DFT results

1. orthorhombic MoWSe4 in Pmmn, No. 59, free-standing 2D crystal, N = 2 layers: DFT (LDA) computed smallest valence-to-conduction band gap at the same k-point 1.369 eV [experiment: bulk MoWSe4 (alloy, P63/mmc): smallest direct gap = 1.56 eV (optical absorption at room temperature)]
2. GeSi3 in Amm2, neutral Si interstitial, under +0.75% of biaxial strain in the (11-20) plane, 32-atom cell: DFT-PBE computed energy of the lowest unoccupied state relative to the highest occupied state 0.000 eV